First-principles data

- Li2HCl (space group R-3m): GGA-PBE electron effective mass 0.45 electron masses
- Al2CTe (space group R3m), (11-20) surface, 5.4 Å film: WC electron affinity 4.2 eV
- CdHf2 (space group I4/mmm, no. 139), (001) facet, 13.7 Å film: DFT-LDA work function 4.4 eV
- FeCaOS (space group P63mc, no. 186): GGA-PBEsol (remark: not the ground state) lattice constant a 3.725 Å, lattice constant c 10.89 Å; vs experiment: a = 3.752, c = 11.349 Å (293 K, X-ray diffraction)
- SnInAg6 (space group Pmm2, no. 25), mercury replacing indium, 1 in 4: r²SCAN+rVV10 density of states within about 0.4 eV of the Fermi level 0.279 states/eV per atom
- In3P2As (space group P3m1), (11-20) surface, 8.4 Å film: HSE06@PBE ionization energy 5.5 eV
- Bi2Sb2S3Se3 (space group Pm), P substituting for S (site 4 of 6), 8.33% P: r²SCAN+rVV10 calculated widest gap near the Fermi level 1.111 eV, calculated gap between filled and empty levels 0.000 eV
- Zn2STe (space group P3m1), (11-20) surface, 6.1 Å film: HSE electron affinity 3.1 eV
- Pt2FeMo (space group P4/mmm, no. 123): GGA-PBEsol lattice constant a 2.707 Å, lattice constant c 7.726 Å, density 15.90 g/cm³, mean distance to the nearest neighbour 2.685 Å, shortest distance between two atoms 2.678 Å
- Ni2CoSi6 (space group Immm, no. 71): GGA-PBEsol volume 13 Å³ per atom
- zirconium oxide, (100)-cut slab, about 10 Å thick: GGA-PBE ionization energy 7.3 eV
- iron(II) chloride (space group R-3m, no. 166), free-standing 2D crystal, 2 layers: rev-vdW-DF2 mean distance to the nearest neighbour 2.449 Å, height between the outermost atoms 8.725 Å, mean spacing of the layers 5.900 Å